Simulation summary

Formula & Symmetry & System & Theory & Remark & Calculated energy band gap [eV] & expt. \\
\hline
ZnNiCaSr & R3m & - & hybrid DFT (HSE06) & - & 0.00 & - \\
TmPd2Sn & Fm-3m & - & HSE12s & - & 0.00 & band gap 0 eV (D0_3 (BiF3 type), a metal, no gap) \\
Al5Ni3Pt2 & P2/m & (110) slab, t_film = 10.9 Å & DFT (PBEsol) & - & 0.00 & - \\
BeHgMgS3 & P3m1 & (11-20) slab, t_film = 3.9 Å & HSE06@PBE & - & 3.49 & - \\
Zn2NiSc3 & Cmmm & (100) slab, t_film = 11.6 Å & HISS & - & 0.00 & - \\
PtNi2Cu5 & I4/mmm & (100) surface, 3.6 Å film & HISS & - & 0.00 & - \\
lithium platinate (Li2PtO3) & C2/m & (010) slab, t_film = 4.5 Å & HISS & doubtful: the run may have ended in a false, metastable or unconverged electronic or spin state & 0.00 & bulk Li2PtO3 (C2/m): band gap 2.3 eV (UV-visible reflectance) \\
PdRhFe & P4/nmm & (110) slab, t_film = 7.6 Å & HSE12 & - & 0.00 & - \\